Computed values

VO2 in Cmcm, no. 63, biaxially strained by +1.5% in the (001) plane by PET-OMat-S (machine-learned potential) -> volume 12.8 Å³ per atom; vs expt.: unstrained VO2 (P21/c): volume = 9.79 Å³/atom (diffraction)
FePt2Ni in P4/mmm, no. 123 by EAM (force field) -> volume 12.7 Å³ per atom
1T-TiSe2 in P-3m1, no. 164, +1.5% uniaxial strain parallel to [11-20] by rev-vdW-DF2 -> volume 21.6 Å³ per atom; vs expt.: unstrained TiSe2 (P-3m1): volume = 21.60 Å³/atom (diffraction)
YAlO2S in P4mm, no. 99, biaxially strained by -3.6% in the (001) plane by DFT-LDA -> volume 13.3 Å³ per atom